Calculations on SbB2As3 (space group #187) ((0001) plane strained biaxially by +2%) with r2SCAN+rVV10 yield a density of states within about 0.4 eV of the Fermi energy of 0.126 states/eV per atom.
Calculations on WC-type MoN (space group #187) with PBEsol (remark: doubtful: it includes the strain energy of another functional's geometry) yield a relative energy vs. the P63mc polymorph of 99.91 meV/atom.
With PET-OMAD-S (machine-learned potential), we obtain for SnGeSc4Te8 (space group C222) (+3% biaxial strain in the (001) plane, other dimensions held) an E_strain of 16.91 meV/atom and a direction-averaged in-plane stress σ_ip (positive for tension) of 2.889 GPa.
Calculations on Cu6Ir3Pt (space group #187) with PBEsol yield a density of states within about 0.2 eV of the Fermi energy of 0.946 states/eV per atom.
With r2SCAN, we obtain for Ni2BiPO6 (space group Cmcm) a largest atomic spin magnetic moment of 1.690 Bohr magnetons.
Calculations on SmLaRh2Pt2 (space group #44) with MACE-MPA-0 (machine-learned potential) yield a bulk modulus B of 142 GPa.
With PBEsol, we obtain for Ti2Ag (space group #139) ((001) plane strained biaxially by -1%) an average volume per atom of 17 Å^3/atom.
Calculations on ordered Cd0.25Zn0.75S (space group #156) with r2SCAN yield a softest optical mode frequency at q = 0 (negative if unstable) of 41.32 cm⁻¹.
With GFN1-xTB (tight binding), we obtain for wurtzite GaAs (space group P63mc) a softest optical mode frequency at q = 0 (negative if unstable) of 47.02 cm⁻¹.
Calculations on ordered Sc0.5Al0.5N (space group #8) with PBE yield an energy relative to the P3m1 ordering of -20.63 meV/atom.
With r2SCAN, we obtain for InCu7O4 (space group #12) a hole effective mass (harmonic mean over directions) of 1.504 m_e.
With GFN1-xTB (tight binding), we obtain for InN (space group #187) (under an applied pressure of 3 GPa) an average volume per atom of 15 Å^3/atom. As measured, InN (P63mc) at ambient pressure has a volume of 15.39 Å³/atom (diffraction).
Calculations on HfMo2N3 (space group #12) with PET-MAD-S 1.6 (machine-learned potential) yield an average volume per atom of 11 Å^3/atom.
Calculations on HgZnGaP2 (space group #10) (same cell size and shape as HgZnGaAs2) with PBEsol yield a density of states within about 0.2 eV of the Fermi energy of 0.395 states/eV per atom.
Calculations on Ba2ScTaO6 (space group #25) ((010) plane strained biaxially by -1%) with PBEsol yield an E_strain of 3.274 meV/atom and a direction-averaged in-plane stress σ_ip (positive for tension) of -3.719 GPa.
With PET-MAD-S 1.6 (machine-learned potential), we obtain for TiSnSe4 (space group #74) ((001)-plane biaxial strain: -2.25%, cell clamped out of plane) an E_strain of 7.699 meV/atom and a direction-averaged in-plane stress σ_ip (positive for tension) of -2.333 GPa.
With PET-MAD-S 1.6 (machine-learned potential), we obtain for WMo2C3 (space group P-6m2) (-2% uniaxial strain along [1-100]) an average volume per atom of 10 Å^3/atom.
With PBE+D3(BJ), we obtain for InSb3S6 (space group R3m) a conduction-band effective mass of 0.23 m_e.
Calculations on Ru9Pt (space group #187) (under an applied pressure of 1.5 GPa) with SevenNet-l3i5 (machine-learned potential) yield an average volume per atom of 14 Å^3/atom.
Calculations on TaNb2C3 (space group #187) ((0001) plane strained biaxially by +1.2%) with PBEsol yield a density of states within about 0.4 eV of the Fermi energy of 0.431 states/eV per atom, an E_strain of 6.580 meV/atom and a direction-averaged in-plane stress σ_ip (positive for tension) of 6.603 GPa.
Calculations on Al4C2Sn (space group R3m) with rev-vdW-DF2 yield a formation energy of 0.0 eV per atom.
With PET-OMAD-S (machine-learned potential), we obtain for Ta4VC5 (space group #139) (+1% uniaxial deformation along [100]) an E_strain of 1.134 meV/atom and a σ_uniaxial (tensile > 0) of 3.555 GPa.
With r2SCAN, we obtain for tetragonal Sr2NiWO6 an a of 5.556 Å, a c of 7.954 Å, a density of 6.949 g/cm3 and a mean nearest-neighbour (NN) spacing of 2.074 Å. In experiments on it, a = 5.557, c = 7.913 Å (diffraction). In experiments on Sr2NiWO6 (tetragonal double perovskite, I4/m), the density is 6.97 g/cm³ (powder, nanostructure, 292 K, X-ray density, nanocrystalline, 49 nm crystallites, XRD Rietveld refinement).
With r2SCAN, we obtain for Fe3Co5 (space group #25) (+1.5% uniaxial deformation along [001]) a magnetization M of 2.3 μB/atom.